Calculated properties

compound & space group & system & functional & remark & result & experiment \\
\hline
Al3 As1 In1 Sb3 & R3m & (11-20) slab, 8.7 Å film & DFT-r2SCAN & - & ionization potential (IP) 4.84 eV & - \\
Pb4 S5 Sn1 & I4/mmm & (100) slab, 8.5 Å film & DFT-r2SCAN & - & calculated bandgap energy 1.42 eV & bulk Pb0.8Sn0.2S (alloy, Pnma): band gap 1.22 eV (295 K, diffuse reflectance) \\
CuPt-ordered In0.5Al0.5P & R3m & - & AM05 & doubtful: it includes the strain energy of another functional's geometry & enthalpy of formation -0.34 eV per atom & - \\
ordered FeSe0.5Te0.5 & P-6m2 & (11-20) slab, 5.8 Å film & PW91 & - & work function φ 4.51 eV & - \\
Fe3 Ni5 Pt4 & Pmmm & Zn_Pt (site 1 of 2), 25% Zn & DFT-r2SCAN & - & average DOS within approximately ±0.4 eV of the Fermi level 0.614 states/eV per atom; spin polarisation of the electronic states near the Fermi level -53.50 %; M_tot per cell 14.41 Bohr magnetons; maximum spin magnetic moment on a single atom 3.377 Bohr magnetons & - \\
2H graphite (carbon) & - & nanosheet, 2 layers & rev-vdW-DF2 & doubtful & work function φ 4.44 eV & C (graphene, P63/mmc): work function 4.31 eV (monolayer, film, 300 K, scanning Kelvin probe microscopy with gold-calibrated tip) \\
Ba2 Cl1 P1 & R-3m & - & DFT-PBEsol & - & enthalpy of formation -1.71 eV per atom & - \\
O5 Ta1 V1 & P2_1/m & - & DFT (LDA) & - & mean atomic volume 12.5 Å3/atom & O5 Ta1 V1 (Pnma): volume 16.19 Å³/atom (diffraction) \\
ordered SnSe0.5S1.5 & - & nanosheet & DFT-HSE06 & - & ionization potential (IP) 7.10 eV & - \\
Hf1 Ni2 Si2 & I4/mmm & - & DFT-PBEsol & - & a-axis length 3.712 Å; c-axis length 9.607 Å & - \\
Ba1 Ca2 O1 Pb1 & P4/mmm & - & MACE-MPA-0 (machine-learned potential) & - & mean atomic volume 27.4 Å3/atom & - \\
ordered In0.5Ga0.5N & P3m1 & neutral Vac_Ga (site 2 of 2), 32-atom cell & DFT-PBE & - & calculated highest occupied to lowest unoccupied eigenvalue gap 0.000 eV & - \\
Al1 Hf5 N8 & I-4m2 & far pair & DFT-PBEsol & - & shortest Al–Al distance 6.289 Å & - \\
zirconium(IV) telluride (ZrTe2) & P-3m1 & nanosheet, 4 layers & WC & - & work function φ 4.96 eV & - \\
S1 Se2 Te1 W2 & P3m1 & Br_Se (site 3 of 4), 8.33% Br & rev-vdW-DF2 & - & a-axis length 3.325 Å; c-axis length 26.41 Å; ⟨d⟩ from the doped site to its 3 NNs 2.682 Å; change in cell volume per atom 0.225 % & - \\
S4 Sn1 Zr1 & P2/m & - & rev-vdW-DF2 & - & enthalpy of formation -1.04 eV per atom & - \\
Cu2 Hf1 Sc1 & P4/mmm & (110) slab, 6.8 Å film & DFT-PBEsol & - & average DOS within approximately ±0.2 eV of the Fermi level 1.171 states/eV per atom & - \\
zinc-blende scandium(III) nitride & - & (110) slab, 10.3 Å film & DFT-PBEsol & - & ionization potential (IP) 3.64 eV & - \\
Fe1 Mo1 & Pm-3m & - & rSCAN & - & calculated bandgap energy 0.00 eV & - \\
Al1 Ga1 N3 Sc1 & Imm2 & - & DFT-PBEsol & - & mean atomic volume 9.7 Å3/atom & - \\
Hf1 S8 Sn3 & Cm & Bi_Sn (site 3 of 3), 1 in 6 & PBEsol0 & doubtful & M_tot per cell 0.499 Bohr magnetons; maximum spin magnetic moment on a single atom 0.061 Bohr magnetons & - \\
C1 Hf2 N1 & P-3m1 & neutral Vac_C, 36-atom cell & DFT (LDA) & - & average DOS within approximately ±0.4 eV of the Fermi level 0.278 states/eV per atom & - \\
Hg1 Mg2 O4 Zn1 & Amm2 & - & r2SCAN+rVV10 & - & mean atomic volume 13.6 Å3/atom & - \\
Ag1 Se1 Te2 & I4/mmm & - & MACE-MPA-0 (machine-learned potential) & doubtful: the cell and its end members may not have kept one structure & mixing enthalpy with respect to Im-3m AgTe3 and Im-3m AgSe3 -13.34 meV per atom & - \\
ordered Ta0.25Nb0.75 & Fm-3m & (110) slab, 4.6 Å film & DFT-PBE & doubtful: it includes the strain energy of another functional's geometry & surface energy γ 2.16 J/m^2 & - \\
PdRu3 & Pm-3m & (111) surface, 17.5 Å film & PW91 & - & average DOS within approximately ±0.2 eV of the Fermi level 1.245 states/eV per atom & - \\
MnP-type NiSi & Pnma & (001) surface, 5.6 Å film & AM05 & - & work function φ 4.12 eV & NiSi (Pnma): work function 4.84 eV \\
KFe2S3 & Cmcm & (110) surface, 6.7 Å film & PET-OMat-S (machine-learned potential) & - & surface energy γ 0.10 J/m^2 & - \\
Ag1 Cl3 Li2 & Immm & - & DFT-PBEsol & - & a-axis length 3.672 Å; lattice constant b 5.237 Å; c-axis length 11.19 Å & - \\
Al2 C1 Te1 & R3m & (11-20) slab, 7.2 Å film & DFT-PBEsol & - & EA 3.93 eV & - \\
Al4 Cu1 Ru1 & P4/mmm & neutral C_i, 24-atom cell, from the pure elements & LAK & doubtful: it includes the strain energy of another functional's geometry & formation energy 1.02 eV & - \\
cassiterite (tin(IV) oxide) & - & (100) slab, 9.5 Å film & HSEsol & - & calculated bandgap energy 3.02 eV & bulk SnO2 (rutile, P42/mnm): band gap 3.6 eV (direct, low temperature) \\